First-principles data

| Compound | Space group | Case | Functional | Remark | Result | experiment |
|---|---|---|---|---|---|---|
| CaLaAlO4 | I4mm, #107 | - | r²SCAN | - | formation energy per atom -3.53 eV atom⁻¹ | - |
| PdPTe(010) slab | Cm, #8 | 9.1 Å thick film | LDA | - | mean nearest-neighbour distance 2.426 Å; height difference between the highest and lowest nuclei in the film 7.367 Å; shortest interatomic distance 2.303 Å | - |
| TaAl | R-3m, #166 | neutral V_Ta center, 32 atoms/cell | PBE | - | electronic density of states near the Fermi level (within about 0.4 eV) 0.697 states/eV per atom | - |
| ordered Cd0.5Zn0.5S0.5Se0.5 | R3m, #160 | Ga_Zn center, sublattice concentration 1/7 | PBE+D3 | - | calculated widest DOS gap near the Fermi level EF 0.664 eV; calculated highest occupied to lowest unoccupied eigenvalue gap 0.000 eV | Cd0.5Zn0.5S0.5Se0.5 (wurtzite, P63mc): band gap 2.45 eV (film, 300 K, optical transmission) |
| rutile CoF2 | - | neutral F_i center, 24-atom supercell, Co-rich conditions | RPBE | doubtful: it includes the strain energy of another functional's geometry | E_f 1.82 eV | - |
| rhombohedral Bi2Se3 | - | atomically thin sheet, 1 ML | LDA | - | calculated band gap 0.83 eV | Bi2Se3 (tetradymite-type layered, R-3m): optical gap 0.52 eV (few layers, film, 6 layers, optical absorption) |
| Cu2HfP2 | P-3m1, #164 | neutral Cu_i center, 30 atoms/cell | WC | - | electronic density of states near the Fermi level (within about 0.4 eV) 0.189 states/eV per atom | - |
| NbW2GeSi5 | Cm, #8 | neutral V_Si center (site 5 of 5), 27-atom cell, chemical potentials of the pure elements | PBE | doubtful: it includes the strain energy of another functional's geometry | E_f 2.87 eV | - |
| NaLiMgC2O6 | R3, #146 | - | r²SCAN | doubtful: it includes the strain energy of another functional's geometry | formation energy per atom -2.05 eV atom⁻¹ | - |
| Mg5ZnO6(100) slab | C2/m, #12 | 12.7 Å thick film | PBEsol | - | ionization potential (IP) 5.06 eV | - |
| C | Ia-3 | - | r²SCAN | - | calculated band gap 2.68 eV | C (phase not stated): band gap 5.5 eV (293 K, insulating carbon) |
| MoRu3Si4 | P-6m2, #187 | - | PET-OMat-S (machine-learned potential) | - | shear modulus (VRH average) 98.06 GPa; modulus of elasticity (Hill average) 253.6 GPa; elastic stiffness c11 288.0 GPa; elastic stiffness c12 100.1 GPa; elastic stiffness c13 189.9 GPa; elastic stiffness c33 396.2 GPa | - |